DFT results

Crystal; Symmetry; System; Method; Theoretical band gap Eg [eV]; experiment
monoclinic SrMo2O4(AsO4)2; P2_1/c, no. 14; -; hybrid DFT (HSE06); 4.41; -
Y2Zn3; Cmcm; -; r²SCAN+rVV10; 0.00; -
Ba24Zr5MoO36; P-3; -; hybrid DFT (HSE06); 1.90; -
MgHgTe2; R3m; -; G0W0 with spin-orbit coupling; 0.88; -
orthorhombic Cu3AsS4; Pmn2_1, no. 31; -; hybrid DFT (HSE06); 0.94; band gap = 1.24 eV
orthorhombic Gd2ZrO5; Cmcm, no. 63; -; hybrid DFT (HSE06); 5.48; -
monoclinic yttrium oxyhydroxide; -; -; hybrid DFT (HSE06); 5.78; -
rhombohedral LiScS2; R-3m, no. 166; -; hybrid DFT (HSE06); 2.48; -
PbGeS2; Pmc21; -; HSE06+D3; 1.47; -
monoclinic Ga2Si2O7; P2_1/c, no. 14; -; G0W0 with spin-orbit coupling; 7.15; -
LiCa7Zr8(BO3)16; P1; -; PBE0; 2.32; -
orthorhombic Y2ScN3; Immm, no. 71; -; hybrid DFT (HSE06); 1.03; -
cubic NbIr31; Pm-3m, no. 221; no spin; DFT (r2SCAN); 0.00; -
monoclinic K3BP2; C2/c, no. 15; -; DFT (r2SCAN); 2.04; -
Mg2CdTeSe2; P63mc; -; hybrid DFT (HSE06); 1.88; -
orthorhombic BiScSe3; Pnma, no. 62; -; hybrid DFT (HSE06); 1.73; -